DFT results

Formula; Space group; Case; Theory; Remark; Result; observed
ThBaTe4; C2/m; -; MACE-MPA-0 (machine-learned potential); without LO-TO splitting; top optical phonon 160 cm⁻¹; -
Al2ScInO6; P21/c; (001)-oriented surface, 5.1 Å thick; vdW-DF-cx; doubtful: it includes the strain energy of another functional's geometry; surface energy 1.31 J/m²; -
CrTa2Si6; C222; (001)-oriented surface, 6.5 Å thick; PBE; doubtful: it includes the strain energy of another functional's geometry; surface energy 2.26 J/m²; -
alpha-ThSi2; -; La_Th center, with 10% lanthanum; r²SCAN+SOC; -; density of states within about 0.4 eV of the Fermi level 0.613 states/eV per atom; -
In; -; (001) thin film, thickness ~11 Å, Cu replacing the outermost In atoms; LDA; -; work function 4.33 eV; -
VTa2C3; Immm; (001)-oriented surface, 14.0 Å thick; PBE; -; surface energy 3.46 J/m²; -
HfZrSn2S8; Pm; sheet, 2 layers; LDA; -; electron affinity 5.63 eV; -
In4As3P; P-43m; -; GFN1-xTB (tight binding); -; volume 27.7 Å³ per atom; -
AlKF4; I-4m2; (100)-oriented surface, 11.0 Å thick; PBE+D3(BJ); -; surface energy 0.35 J/m²; -
AlGaAs2; P-4m2; (100) surface, 14.3 Å film; LDA; -; ionization potential 5.18 eV; -
Al5InN6; R3; neutral V_Al center (site 2 of 3), 24-atom supercell, referenced to the pure elements; LAK; doubtful: it includes the strain energy of another functional's geometry; defect formation energy 9.28 eV; -
W2AlCuO8; C2/c; -; PET-MAD-S 1.6 (machine-learned potential); -; "shear modulus (Hill average) 63.12 GPa; Young's modulus (Hill average) 167.8 GPa; highest zone-centre vibration of the computed cell 848.5 cm⁻¹; Poisson's ratio (Hill average) 0.330; longitudinal speed of sound in a polycrystal 5.645 km/s; transverse speed of sound in a polycrystal 2.846 km/s"; -
L10 CoPt; P4/mmm; -; PBE; -; "density of states within about 0.2 eV of the Fermi level 1.097 states/eV per atom; mean Fermi velocity 3.927 10⁵ m/s; spin polarisation near the Fermi level -64.29 %; largest spin moment on one atom 1.850 μB"; ordered moment = 1.7 μB (for Co, on a powder)
Ti2CaSrO6; I-42m; neutral Ti_Ca center, 40-atom supercell; AM05; doubtful: the moment doesn't fit the electron count, so bands are partly filled on this k-mesh; "net spin moment of the cell 0.687 μB; largest spin moment on one atom 0.558 μB"; -
HfTiC2; P4/mmm; (110) surface, 6.7 Å film; PW91; -; density of states within about 0.2 eV of the Fermi level 0.210 states/eV per atom; -
NiCuSrAs2; I-4m2; (100)-oriented surface, 8.3 Å thick; PET-OMat-S (machine-learned potential); -; surface energy 0.75 J/m²; -
hexagonal SnTi3; -; -; PBEsol; -; "lattice constant a 5.838 Å; lattice constant c 4.701 Å; density 6.279 g/cm³; mean distance to the nearest neighbour 2.881 Å; shortest distance between two atoms 2.873 Å"; a = 5.921, c = 4.762 Å (D0_19), density = 6 g/cm³
GeSb2Se4; R3m; sheet, 1 layer; r²SCAN+rVV10; doubtful; electron affinity 4.69 eV; -
Pb8S7Se; P2/m; Sb substituting for Pb (site 4 of 4), 12.5% Sb; r2SCAN; -; "lattice constant a 7.194 Å; lattice constant b 4.248 Å; lattice constant c 14.16 Å; mean distance from the doped site to its 6 nearest neighbours 2.859 Å; change in volume per atom -0.921 %"; -
SnTi2CN2; P3m1; -; PBE; -; density of states within about 0.4 eV of the Fermi level 0.259 states/eV per atom; -
MnCdTe2; P-3m1; (10-10)-oriented surface, 14.7 Å thick; PBE; not the ground state; net moment 1.22 μB per atom; -
In2Sc5N7; Immm; Hg_In center, substitution level 1/4; PBEsol; -; substitution energy 3.13 eV; -
Ir2LaSi2; P4/nmm; (100)-oriented surface, 8.4 Å thick; LDA; -; work function 4.27 eV; -
chalcopyrite SnCdP2; -; Sb_Sn center, substitution level 1/8; r2SCAN; -; "lattice constant a 5.949 Å; lattice constant c 11.63 Å; mean distance from the doped site to its 4 nearest neighbours 2.597 Å; change in volume per atom 0.876 %"; -
CaBr2; -; neutral V_Br center in a sheet, 36-atom supercell; PBE+D3(BJ); -; "theoretical widest gap near the Fermi level 3.442 eV; theoretical gap between filled and empty levels 0.924 eV"; -
Pb2STe; C2/m; -; PBEsol; -; energy of formation -0.43 eV per atom; -
Al10WNb; P312; Si_Al center (site 2 of 5), substitution level 1/30; PBE; -; substitution energy 0.17 eV; -
GaIn3P4; Cm; neutral In_Ga center, 32-atom supercell, referenced to the pure elements; r2SCAN; -; defect formation energy 0.13 eV; -
Ca2CuO3; -; (001) film, about 12 Å thick, with Mg for the outermost Ca; r2SCAN; doubtful; density of states within about 0.2 eV of the Fermi level 0.109 states/eV per atom; -
NbScLi4N4; P2/m; -; PBEsol; -; energy of formation -1.13 eV per atom; -
SnTiS2Se2; P2/m; -; LDA; -; "density of states within about 0.2 eV of the Fermi level 0.271 states/eV per atom; shear modulus (Hill average) 21.42 GPa; Young's modulus (Hill average) 55.53 GPa; Poisson's ratio (Hill average) 0.296"; -
rock-salt ScN; -; S_N center, substitution level 1/16; PBEsol; -; "lattice constant a 4.510 Å; mean distance from the doped site to its 6 nearest neighbours 2.398 Å; change in volume per atom 3.062 %"; -